[DFT (PBEsol)] ordered Mg2Ta0.5Nb0.5N3 (C2): average ε∞ = 6.487, polarization-averaged long-wavelength refractive index = 2.547
[BLYP] Li6PO5Br (F-43m), fixed Li6PO5Cl cell: average ε∞ = 2.799, polarization-averaged long-wavelength refractive index = 1.673, double refraction (ne − no) = 0.000
[r2SCAN+D3(BJ)] GaInZn4O7 (P63/mmc), +2.4% biaxial strain in (0001), no Poisson relaxation: average ε∞ = 4.262, polarization-averaged long-wavelength refractive index = 2.064
[r2SCAN meta-GGA] α-silver gallium oxide (remark: doubtful): average ε∞ = 5.572, polarization-averaged long-wavelength refractive index = 2.361
[r2SCAN meta-GGA] Mg2CdHgSe4 (Pm), +1% biaxial strain in the (100) plane (remark: doubtful): average ε∞ = 5.579, polarization-averaged long-wavelength refractive index = 2.362
[DFT (PBEsol)] ordered AgIn0.5Ga0.5Br2I2 (P1): average ε∞ = 4.165, polarization-averaged long-wavelength refractive index = 2.041
[r2SCAN meta-GGA] ordered FrKBr1.5Cl0.5 (Pm): average ε∞ = 2.493, polarization-averaged long-wavelength refractive index = 1.579
[r2SCAN meta-GGA] Al4NP2As (Pmm2), -1% uniaxial strain along [001] (remark: doubtful): average ε∞ = 7.687, polarization-averaged long-wavelength refractive index = 2.772
[r2SCAN+D4] AlZnBTe4 (I-4): average ε∞ = 7.921, polarization-averaged long-wavelength refractive index = 2.814, double refraction (ne − no) = 0.029
[DFT (PBEsol)] Na2AsPS4 (P1): average ε∞ = 5.770, polarization-averaged long-wavelength refractive index = 2.402
[r2SCAN meta-GGA] La2C2SO (Cm): average ε∞ = 4.823, polarization-averaged long-wavelength refractive index = 2.196
[r2SCAN+D4] In3AlP4 (I-42m): average ε∞ = 8.874, polarization-averaged long-wavelength refractive index = 2.979
[r2SCAN+D3(BJ)] ordered Ga0.75Al0.25P0.25As0.75 (Pmm2), [010] axis strained uniaxially by +0.75%: average ε∞ = 10.16, polarization-averaged long-wavelength refractive index = 3.188
[DFT (PBEsol)] BiInRb2Cl6 (R3): average ε∞ = 4.064, polarization-averaged long-wavelength refractive index = 2.016
[r2SCAN+D4] InTlNa2F6 (R3), +3% shear deformation between [0001] and [11-20]: average ε∞ = 2.358, polarization-averaged long-wavelength refractive index = 1.536
[DFT (PBEsol)] CaSr2SbBr2Cl (P4/mmm): average ε∞ = 4.945, polarization-averaged long-wavelength refractive index = 2.224
[N12] BiTlMgCl6 (P312), +2.4% equibiaxial strain in (11-20): average ε∞ = 3.212, polarization-averaged long-wavelength refractive index = 1.792
[DFT (PBEsol)] ordered KCaI0.5Br2.5 (P1): average ε∞ = 2.917, polarization-averaged long-wavelength refractive index = 1.708
[DFT (PBEsol)] AlInCuLiTe4 (I-4) (remark: doubtful): average ε∞ = 9.156, polarization-averaged long-wavelength refractive index = 3.026
[DFT (PBEsol)] NaKTeBr6 (P312), [11-20] axis strained uniaxially by -0.5%: average ε∞ = 3.541, polarization-averaged long-wavelength refractive index = 1.882
[DFT (PBEsol)] MgCa2PAs (Cmc21): average ε∞ = 8.764, polarization-averaged long-wavelength refractive index = 2.961
[r2SCAN+D3(BJ)] α-ZnP2 (P43212), +2% biaxial strain in the (001) plane: average ε∞ = 9.019, polarization-averaged long-wavelength refractive index = 3.003; vs measured: unstrained ZnP2 (P41212): refractive index 3.28 (single crystal, at 632.8 nm, in the basal plane, 293 K)
[DFT (PBEsol)] PbRbSbBr2Cl4 (C2): average ε∞ = 3.494, polarization-averaged long-wavelength refractive index = 1.869
[r2SCAN meta-GGA] HfCd6O8 (Fm-3m), fixed Ca6HfO8 cell (remark: doubtful): average ε∞ = 5.097, polarization-averaged long-wavelength refractive index = 2.258